## LaNiZn11 [C2/m]
DFT-r2SCAN results
bulk elastic modulus: 94 GPa

## ThSn2 [Cmcm]
r²SCAN+rVV10 results
bulk elastic modulus: 79 GPa

## Ba3O9Tm4 [R3]
DFT-r2SCAN results
bulk elastic modulus: 121 GPa

## antimonselite (antimony(III) selenide)
r²SCAN+rVV10 results
bulk elastic modulus: 27 GPa
experimental value: bulk modulus = 30 GPa (powder, pressure-volume equation of state)

## alpha-Sr2VO4 [I4/mmm]
r²SCAN+U results
bulk elastic modulus: 131 GPa
experimental value: bulk modulus = 135 GPa (powder, Vinet fit)

## CHfInNb [P63mc]
DFT-r2SCAN results
bulk elastic modulus: 157 GPa

## AlN2Zr4 [Cmcm]
DFT-r2SCAN results
bulk elastic modulus: 168 GPa

## Ga4O9Sr3 [P-1]
r²SCAN+rVV10 results
bulk elastic modulus: 82 GPa